Calculated properties

compound, space group, method, remark, calculated band gap [eV], observed
Lu2S3, R-3c, hybrid DFT (HSE06), -, 3.5, band gap = 3.2 eV
Zn3HgO4, Pmn21, hybrid DFT (HSE06), -, 1.2, -
GaIrSi, Aea2, hybrid DFT (HSE06), -, 0.7, -
K2CdGeSe4, Pca21, hybrid DFT (HSE06), -, 2.5, -
HfSr2Se4, Pbam, r2SCAN+rVV10, -, 1.4, -
ZnGa4As4S, Imm2, hybrid DFT (HSE06), -, 1.6, -
Mg3Sb2, I-42d, hybrid DFT (HSE06), -, 1.7, "Mg3Sb2 (α, P-3m1): band gap = 0.82 eV (298 K)"
Li2Sr5Ca10Si4S18, R-3m, hybrid DFT (HSE06), -, 1.5, -
PbNiPrH2, P63/mmc, DFT (r2SCAN), 4f levels left out, 0.0, -
BaBi7O, P-3m1, DFT (r2SCAN), -, 0.0, -
Bi4Co4Zr4ScNaTe2, P3m1, DFT (r2SCAN), -, 0.2, -
SnHg2S2Br2, P21/c, hybrid DFT (HSE06), -, 2.7, -